When Al2NiPtTi2 in #187 is calculated with PET-OMat-S (machine-learned potential), the cell volume per atom is 14.8 Å³/atom. We ran GGA-PBEsol on RuB2-type osmium diboride and found that its cell volume per atom is 9.0 Å³/atom. Experiment gives it a volume of 9.14 Å³/atom (diffraction). When Ag3Pd5 in #65 (uniaxial [010] strain of -0.8%) is calculated with PBEsol+DMFT, the calculated band-gap energy is 0.00 eV. When Ba2CP2Sc2 in #139 is calculated with vdW-DF3-opt2, the D(E) averaged from about 0.2 eV below to about 0.2 eV above EF is 0.090 states/eV per atom. When AlBa2Zn2 in #12 is calculated with r2SCAN+SOC, the D(E) averaged from about 0.4 eV below to about 0.4 eV above EF is 0.622 states/eV per atom. When K4Br3Cl in Imm2 is calculated with r²SCAN, the formation enthalpy is -2.05 eV per atom. We ran HSE on Co4GaY in #216 (uniaxial [001] strain of -3%) and found that its D(E) averaged from about 0.2 eV below to about 0.2 eV above EF is 0.343 states/eV per atom, its spin polarisation of the electronic states near the Fermi level is 16.79 %, its largest atomic spin magnetic moment is 2.044 μB, its E_strain is 1.786 meV per atom and its σ (uniaxial, tension positive) is -0.965 GPa. Experiment gives unstrained Co4GaY (alloy, P6/mmm) an ordered moment of 0.7 μB (for Co, 2 K, powder neutron diffraction). When CaCuGe in #187 is calculated with r²SCAN, the formation enthalpy is -0.50 eV per atom. When AlInN4Y2 in #82 is calculated with vdW-DF3-opt2 (remark: doubtful), the harmonic average of the effective mass of holes over crystal directions is 2.099 m_0. When CdNTi2 in #63 is calculated with r2SCAN+rVV10, the formation enthalpy is -1.12 eV per atom. When As2In5PSb2 in #12 (sheared by +6.75% between the [001] and [010] axes) is calculated with HISS, the calculated band-gap energy is 0.00 eV. When magnesium boronitride in #123 is calculated with PET-OMat-S (machine-learned potential) (remark: without LO-TO splitting), the ω_max(Γ) is 1721 1/cm. We ran r²SCAN on AsF6InV in #143 and found that its calculated band-gap energy is 1.78 eV. When RuNi2Cu in P-6m2 (+1% biaxial strain in the (11-20) plane, other dimensions held) is calculated with r²SCAN, the lowest optical phonon frequency at Γ (imaginary shown as negative) is 90.88 1/cm. We ran PET-OMAD-S+D3(BJ) (machine-learned potential) on KLi2Sb in #59 (remark: doubtful) and found that its lattice thermal conductivity at 300 K, averaged over x, y and z is 2.197 W/m-K and its average lattice thermal conductivity of the isotopically pure crystal at 300 K is 2.215 W/m-K. We ran GGA-PBEsol on BeTe2Zn in #26 and found that its electron effective mass is 0.31 m_0. We ran r²SCAN on Ge7C3 in Imm2 (remark: without LO-TO splitting) and found that its ω_max(Γ) is 617 1/cm. We ran BEEF-vdW on GeIr3Pd3Si2 in #174 and found that its cell volume per atom is 14.9 Å³/atom. When AgCuBr6 in P312 is calculated with AM05+U (remark: doubtful: it relaxed to a cell whose proportions differ from the given one's by over 8%), the D(E) averaged from about 0.2 eV below to about 0.2 eV above EF is 1.080 states/eV per atom. We ran OFR2 on Ga2PN in P4/mmm and found that its D(E) averaged from about 0.2 eV below to about 0.2 eV above EF is 0.425 states/eV per atom and its average vF is 5.365 10⁵ m/s. When In3AlN2Sb2 in Pm is calculated with GGA-PBEsol, the bulk modulus B is 70 GPa. We ran GGA-PBEsol on Mg3RhGa2 in Immm and found that its D(E) averaged from about 0.2 eV below to about 0.2 eV above EF is 0.465 states/eV per atom, its Voigt–Reuss–Hill shear modulus is 25.29 GPa, its Young's modulus (Voigt–Reuss–Hill average) is 67.84 GPa, its Hill-averaged Poisson ratio is 0.341, its longitudinal wave speed cL in a polycrystal is 4.619 km/s and its transverse wave speed cT in a polycrystalline solid is 2.268 km/s. When Mg5S3SeTe in #44 (external pressure of 2 GPa) is calculated with r2SCAN+D3(BJ)-ATM, the direction-averaged optical dielectric constant is 4.190 and the polarization-averaged long-wavelength refractive index is 2.047. When Cd3Pt4Zn in #139 is calculated with GGA-PBEsol, the elastic modulus C33 is 221.7 GPa, the elastic modulus C44 is 73.99 GPa, the Hill-averaged Poisson ratio is 0.353, the longitudinal wave speed cL in a polycrystal is 4.054 km/s, the transverse wave speed cT in a polycrystalline solid is 1.931 km/s and the elastic-constant Debye temperature TD is 256.7 K. We ran SOGGA on NTiV in #129 and found that its formation enthalpy is -1.35 eV per atom. When LaAgPb in P63mc is calculated with rev-vdW-DF2, the cell volume per atom is 28.0 Å³/atom. When CdHg4SeTe4 in #160 is calculated with GGA-PBEsol (remark: without LO-TO splitting), the ω_max(Γ) is 177 1/cm. We ran MS-PBEl on MoNi4Pd in #216 and found that its D(E) averaged from about 0.2 eV below to about 0.2 eV above EF is 0.897 states/eV per atom. When As2Ga3InN2 in #6 is calculated with r²SCAN, the formation enthalpy is -0.20 eV per atom. When dithallium oxide in #164 is calculated with r2SCAN+rVV10 (remark: without LO-TO splitting), the ω_max(Γ) is 316 1/cm. When As4Ga5N in #82 is calculated with HSE (remark: without LO-TO splitting), the ω_max(Γ) is 532 1/cm. We ran GGA-PBEsol on HfAuIn in F-43m and found that its harmonic average of the effective mass of holes over crystal directions is 0.539 m_0, its Voigt–Reuss–Hill shear modulus is 57.92 GPa, its Young's modulus (Voigt–Reuss–Hill average) is 150.7 GPa, its elastic modulus C11 is 185.8 GPa and its elastic modulus C12 is 96.62 GPa.